ErTi2Ga4 (I4/mmm): theory against experiment

Density. Calculations give 7.52 g/cm³ with PBEsol, 7.37 g/cm³ with r²SCAN and 7.25 g/cm³ with PBE. In the lab it is 7.32 g/cm³ (YbMo2Al4 type, X-ray density, powder diffraction).

Net moment. Calculations give 0.407 μB/atom with MS-B86bl, 0.42 μB/atom with r²SCAN, 0.395 μB/atom with OFR2 and 0.368 μB/atom with PBEsol. Experiment gives 1.286 μB (saturation moment per atom, magnetisation).

Volume. Calculations give 17.09 Å³/atom with PBEsol, 17.45 Å³/atom with r²SCAN, 17.29 Å³/atom with MACE-MPA-0 (machine-learned potential), 17.7 Å³/atom with SevenNet-0 (machine-learned potential) and 17.74 Å³/atom with PBE. In the lab it is 17.57 Å³/atom (diffraction).

Lattice constant a. Calculations give 6.677 Å with PBEsol. In the lab it is 6.706 Å (diffraction).

Lattice constant c. Calculations give 5.366 Å with PBEsol. In the lab it is 5.47 Å (YbMo2Al4 type, powder diffraction).